La2Pd6Cu in Fm-3m by r2SCAN => volume 18.7 Å³/atom
CoMnGe in Ima2 by r2SCAN => largest atomic moment 3.49 μB, magnetisation 1.31 T, size of the spin polarisation at Fermi level 4 %, lead of parallel spins over the best other order 111 meV per magnetic atom; vs observed: CoMnGe (Pnma): saturation moment per atom 1.29 μB (polycrystal, 2 K, magnetometry to 7 T); CoMnGe (hexagonal Ni2In-type, P63/mmc): ordered moment 2.4 μB (for Mn, NMR)
In2TeSe in R3m by r2SCAN => energy of formation -0.56 eV/atom
Al2Mg15LiTe18 in P-1 by r2SCAN => energy of formation -0.97 eV/atom
Rh9Cu6NaO18 in P31m by r2SCAN (remark: the magnetic order is undecided) => net moment 0.00 μB/atom
Al5InZn3Se12 in C2 by HSE06 => computed least direct gap 2.53 eV, computed band gap with spin-orbit coupling 2.45 eV
Rh3Te8 in R-3 by r2SCAN+rVV10 => shear modulus 50 GPa, Young's modulus 121 GPa
SbSiTe3 in R-3 by r2SCAN+rVV10 => net moment 0.00 μB/atom
SnInScHgS6 in P2/c, (001) facet by r2SCAN+rVV10 => surface energy 0.48 J/m2
VAl2O4 in Imma, (011) facet by r2SCAN (remark: perhaps lowered by a distortion) => surface energy 0.98 J/m2
Re2P in Pnma, (210) facet by r2SCAN => surface energy 2.47 J/m2
AuLiF4 in Cmc2_1 by r2SCAN+rVV10 => density 6.18 g/cm³, energy above competing phases 52 meV/atom, cohesive energy 3.34 eV/atom
Sn2InCd4Li8SbTe16 in Pm, Ag_i center by r2SCAN (remark: with one Li atom pushed out of its site) => volume that one added Ag atom takes up 11.8 Å³
LaTh2GeSi4 in Amm2 by HSE06 => computed band gap 0.00 eV
KLi2VSi4O12 in C2 by r2SCAN => bulk modulus 72 GPa
chalcopyrite-type ZnSiP2 by r2SCAN => shear modulus 60 GPa, Young's modulus 148 GPa
In2PbO4 in Pnma by r2SCAN+rVV10 => shear modulus 59 GPa, Young's modulus 157 GPa
Cr2MnO4 in Fd-3m, (100) facet by r2SCAN+U (remark: may be polar) => surface energy 1.99 J/m2
In3Au7Pd8 in Cmmm by r2SCAN+rVV10 => net moment 0.00 μB/atom
WNb11Ga3MnO36 in P1 by r2SCAN => density 5.36 g/cm³, energy above competing phases 82 meV/atom, cohesive energy 6.34 eV/atom
ReLaB4 in Pbam by r2SCAN+rVV10 => shear modulus 178 GPa, Young's modulus 418 GPa
Al8Hg6PbTe20 in P1 by HSE06 => computed least direct gap 0.98 eV
La2Th3Ge3C in P63/mcm, (0001) surface by r2SCAN => work function 2.48 eV
CdHg3Pd4 in I4/mmm by r2SCAN => density 13.65 g/cm³, energy above competing phases -2 meV/atom, cohesive energy 2.65 eV/atom, states at Fermi level 0.24 per eV per atom